Calculations on Be2(BO3)I (R-3c, No. 167) with HSE06 hybrid DFT yield a computed band-gap energy of 5.0 eV.
Calculations on M-DyTaO4 with r2SCAN meta-GGA yield a principal EFG component V_zz at the Ta site of -25.9 ×10²¹ V/m², a η_Q(Ta) of 0.22, an unsigned quadrupole coupling constant (QCC) of Ta of 1987 MHz and a max. NQR freq. (Ta) of 424 MHz.
With HSE06 hybrid DFT, we obtain for Mg2TeSe (I-42d) a computed min. direct gap of 3.27 eV, a computed electronic band gap E_g with SOC included of 3.08 eV and a computed E_g^dir (with SOC) of 3.08 eV.
Calculations on CsLuP2O7 (P21/c, No. 14) with r2SCAN shifted to the HSE06 gap yield a threshold energy for direct absorption of 1 per micrometer of 7.86 eV, a computed absorption onset energy minus bandgap of 0.90 eV, a threshold energy for direct absorption of 10 per micrometer of 8.58 eV, a direct optical absorption coefficient α at λ = 589 nm of 0.00 per μm and a maximum theoretical PV efficiency for a 0.5-micrometer-thick absorber (direct absorption only) of 0.0 %.
Calculations on Y2NiIrGa4 (Amm2) with r2SCAN meta-GGA yield a R at λ = 450 nm of 46 %, a R at λ = 550 nm of 54 %, a R at λ = 633 nm of 54 % and a R at λ = 650 nm of 53 %.
Calculations on Ca2La2MgTi3O12 (P1, No. 1) with r2SCAN meta-GGA yield a V/N of 12 Å3/atom.
Calculations on CaNi2As2 (P-3m1, No. 164) with HSE06 hybrid DFT yield a computed band-gap energy of 0.0 eV. In experiments on CaNi2As2 (I4/mmm), the band gap is 0 eV (a metal, no gap).
With r2SCAN meta-GGA, we obtain for Tl2ReF6 (P-3m1, No. 164) a number of electrons in occupied 2p states per F atom of 5.6 and a mean energy of the filled fluorine 2p states measured from the valence band edge of -5.07 eV.
Calculations on Mg2AuAl (P63/mmc, No. 194) with r2SCAN meta-GGA yield a real part of the dielectric function at 633 nm of 8.5 and an imaginary part of the dielectric function at 633 nm of 34.
Calculations on Mg2Ta2Ir3 (R-3m) with r2SCAN meta-GGA yield an average Bader volume of Mg of 6.4 Å3, an average Bader volume of Ta of 14.2 Å3 and an average Bader volume of Ir of 27.4 Å3.
With r2SCAN meta-GGA, we obtain for VIr3Ga2 (P4/mmm, No. 123) an average Bader volume of V of 9.2 Å3, an average Bader volume of Ir of 18.1 Å3 and an average Bader volume of Ga of 9.8 Å3.
Calculations on CrTi2Te6 (C2/m, No. 12) with HSE06 hybrid DFT yield a computed band-gap energy of 0.0 eV.
Calculations on Mg5GaSn6 (Cmmm, No. 65) with r2SCAN meta-GGA yield an interband ε_2 at 0.5 eV of 133, an interband ε_2 at 0.75 eV of 71, an interband ε_2 at 1 eV of 37, an interband ε_2 at 1.25 eV of 29, an interband ε_2 at 1.5 eV of 25 and an interband ε_2 at 2 eV of 23.
With r2SCAN+rVV10, we obtain for PdInTe4 (C2/m, No. 12) a real part of the dielectric function at 633 nm of -12 and an imaginary part of the dielectric function at 633 nm of 19.
Calculations on ordered ZnTe0.25Se0.75 (R3m, No. 160) with r2SCAN+rVV10 yield a bulk modulus B_0 of 63 GPa.
Calculations on Mg2InGa4 (P1) with r2SCAN meta-GGA yield a bare plasma frequency ω_pl of 4.51 eV, a √⟨v_F²⟩ of 7.41 ×10⁵ m/s, a bulk resistivity × electron mean free path of 19.0 ×10⁻¹⁶ Ω m², a minimum plasma energy ħω_p of 3.72 eV, a highest plasma frequency ω_p in any direction of 4.89 eV and a figure of merit ρλ along the optimal transport axis of 16.4 ×10⁻¹⁶ Ω m².
With r2SCAN meta-GGA, we obtain for Pd3PtGe (C2/m) a computed electronic band gap E_g with SOC included of 0.00 eV.
Calculations on Bi4MnTe7 (C2/m) with HSE06 hybrid DFT yield a computed band-gap energy of 1.2 eV.
Calculations on CrP4O11 (P-1) with r2SCAN+U yield an enthalpy of formation of -2.3 eV atom⁻¹.
With r2SCAN meta-GGA, we obtain for NbNiRhIr (Pmmm, No. 47) an elastic modulus c11 of 419 GPa, an elastic modulus c12 of 198 GPa, an elastic modulus c13 of 222 GPa, an elastic modulus c22 of 404 GPa, an elastic modulus c23 of 185 GPa and an elastic modulus c33 of 420 GPa.
With r2SCAN meta-GGA, we obtain for ScCoPdAl (F-43m, No. 216) a number of electrons in occupied 3p states per Al atom of 2.6 and an occupied Al 3p band center relative to the Fermi level of -2.98 eV.
With r2SCAN meta-GGA, we obtain for RbNbWO6 (Imma, No. 74) an average net Bader charge per Rb atom of 0.93 e, an average net Bader charge per Nb atom of 2.93 e, an average net Bader charge per W atom of 3.20 e and an average net Bader charge per O atom of -1.18 e.
With r2SCAN meta-GGA, we obtain for Pd7InBi2As2 (C2/m, No. 12) a V/N of 19 Å3/atom.
Calculations on RbBaCuCl4 (P21/m) with r2SCAN+rVV10 yield an unsigned quadrupole coupling constant (QCC) of Ba of 39.6 MHz, a max. NQR freq. (Ba) of 22.8 MHz, a principal EFG component V_zz at the Cu site of -1.39 ×10²¹ V/m², a η_Q(Cu) of 0.51, an unsigned quadrupole coupling constant (QCC) of Cu of 7.39 MHz and a max. NQR freq. (Cu) of 3.85 MHz.